| compound | symmetry | theory | G-modulus [GPa] | Young's modulus (Y) [GPa] | Poisson ratio | volumetric mass density [g cm⁻³] | inverse volume compressibility [GPa] | universal anisotropic index | measured |
|---|---|---|---|---|---|---|---|---|---|
| Sc3CSe2 | C2/m | r²SCAN | 75.0 | 182 | 0.21 | 4.77 | 106 | 0.12 | - |
| Cd2Ba2As3 | C2/m, no. 12 | r²SCAN+rVV10 | 30.1 | 74.8 | 0.24 | 6.00 | 48.0 | 0.20 | - |
| Y3Sc2Cu3 | Immm | r²SCAN | 36.5 | 92.8 | 0.27 | 5.22 | 67.4 | 0.03 | - |
| SnMnCu2Te2S2 | C2, no. 5 | r²SCAN | 22.4 | 59.5 | 0.33 | 5.26 | 58.4 | 0.83 | - |
| TlC6OF5 | P-1, no. 2 | r²SCAN+rVV10 | 6.6 | 17.7 | 0.33 | 3.89 | 16.6 | 4.0 | - |
| ZnCuLa | Pmma, no. 51 | r²SCAN | 16.8 | 46.2 | 0.38 | 6.86 | 57.8 | 0.48 | - |
| SrNi(CN)4·5H2O | C2/m, no. 12 | r²SCAN+rVV10 | 7.3 | 20.1 | 0.37 | 2.13 | 19.2 | 23 | - |
| TaP3 | Imm2, no. 44 | r²SCAN | 100 | 243 | 0.21 | 7.11 | 137 | 0.76 | - |
| Ni6CuZn | P-6m2 | r²SCAN | 76.6 | 204 | 0.33 | 9.19 | 197 | 0.35 | - |
| Sc5Rh4Sn | P4/mmm | r²SCAN | 51.9 | 136 | 0.31 | 7.02 | 120 | 0.47 | - |
| ZrNiZn2 | Cmcm | r²SCAN | 45.0 | 121 | 0.35 | 7.75 | 133 | 2.0 | - |
| CaBi2S4 | Cmcm | r²SCAN+rVV10 | 27.0 | 71.0 | 0.32 | 5.58 | 64.9 | 0.89 | - |
| YLa3S6 | R-3, no. 148 | r²SCAN+rVV10 | 18.7 | 51.1 | 0.37 | 4.03 | 63.2 | 0.57 | - |
| HfBaSb2 | R-3m, no. 166 | r²SCAN+rVV10 | 30.7 | 77.9 | 0.27 | 7.30 | 55.6 | 2.2 | - |
| ScZr5N4 | C2/m | r²SCAN | 103 | 259 | 0.26 | 6.38 | 178 | 0.31 | - |
| Rh6LaGe3Sb | P-6m2, no. 187 | r²SCAN | 72.7 | 192 | 0.32 | 10 | 180 | 0.07 | - |
| SnZnSi2O6 | C2/c, no. 15 | r²SCAN | 44.1 | 112 | 0.27 | 4.20 | 66.9 | 2.0 | - |
| TmZn3 | Pnma | r²SCAN | 49.1 | 124 | 0.26 | 8.72 | 86.1 | 0.32 | - |
| TiLa2SrN4 | Cmcm, no. 63 | r²SCAN | 41.2 | 109 | 0.32 | 5.50 | 100 | 1.2 | - |
| In2Pd2Mg | P-3m1, no. 164 | r²SCAN | 40.9 | 107 | 0.31 | 8.03 | 94.9 | 0.30 | - |
| Al3Ti2 | P4/m, no. 83 | r²SCAN | 86.8 | 209 | 0.21 | 3.69 | 118 | 0.43 | - |
| C10H13NOS | P-1, no. 2 | r²SCAN+rVV10 | 5.1 | 13.2 | 0.30 | 1.34 | 10.5 | 5.0 | - |
| EuPd2P2 | I4/mmm | r²SCAN | 54.1 | 141 | 0.31 | 8.28 | 120 | 0.29 | - |
| HfCa4N4 | P-1, no. 2 | r²SCAN | 44.5 | 115 | 0.30 | 4.34 | 94.0 | 0.70 | - |
| Mn2ScSi2 | I4/mmm, no. 139 | r²SCAN | 80.1 | 201 | 0.25 | 4.78 | 136 | 0.79 | - |
| Ga3Zr5 | P63/mcm, no. 193 | r²SCAN | 72.3 | 179 | 0.24 | 6.76 | 112 | 0.04 | - |
| C15 Fe2Zr | Fd-3m, no. 227 | r²SCAN | 84.6 | 210 | 0.24 | 7.53 | 134 | 0.09 | shear modulus 75.6 GPa (C15 Laves, polycrystal, corrected for porosity, ultrasonic pulse-echo), Young's modulus 186 GPa (polycrystal, sound velocities), Poisson's ratio 0.26 (polycrystal, derived from the sound-velocity E and G of Okada et al.), density 7614 kg/m³ (C15 Laves, polycrystal, X-ray density), bulk modulus 148.2 GPa (C15, 0.9% porosity, ultrasonic velocities) |
| PtRhNb2 | I4/mmm, no. 139 | r²SCAN | 99.2 | 262 | 0.32 | 12.7 | 243 | 2.0 | - |
| Sc6C2AsSe3 | C2/m, no. 12 | r²SCAN | 74.2 | 180 | 0.21 | 4.72 | 105 | 0.08 | - |
| MnN2O6 | Pa-3, no. 205 | r²SCAN+U | 10.3 | 27.9 | 0.36 | 2.64 | 33.7 | 2.5 | MnN2O6 (phase not stated): density 2.2 g/cm³ |
| Ba8SrPd4 | C2/m | r²SCAN | 7.3 | 19.0 | 0.30 | 4.41 | 15.6 | 0.65 | - |
| Pr3Ni4Ge4 | Immm | r²SCAN | 44.1 | 116 | 0.32 | 7.61 | 108 | 0.14 | - |